First-principles data

Compound  Symmetry  Case  measured  Functional  Remark  Result
LuMoO4Cl  P-1  +2% biaxial strain in the (001) plane  -  DFT (r2SCAN)  -  static ε_r 9.6
YAlO3  Imma  -1% uniaxial strain along [100]  -  DFT (r2SCAN)  without LO-TO splitting  highest optical phonon frequency at Γ 787 cm-1
CaTlSeBr  R3m  -  -  r2SCAN+rVV10  -  hole effective mass (harmonic mean over directions) 0.544 m₀
LaCeY6Ag4  I4/mmm  -  -  DFT (PBEsol)  -  magnetic moment per atom 0.10 μ_B/atom
LaAlGe  I41md  -  volume 23.23 Å³/atom (diffraction)  DFT (PBEsol)  -  volume per atom 22.8 Å³/atom
Mg3BN3  P4/mmm  +3% biaxial strain in the (001) plane, other dimensions held  -  DFT (r2SCAN)  -  E_strained − E_unstrained 16.58 meV per atom; direction-averaged in-plane stress σ_ip (positive for tension) 8.014 GPa
Sc2AlN3  Immm  +3.6% uniaxial strain along [010]  -  hybrid DFT (HSE06)  -  volume per atom 10.6 Å³/atom
Ti2IrNi3  R-3m  -  -  DFT (PBEsol)  -  volume per atom 12.9 Å³/atom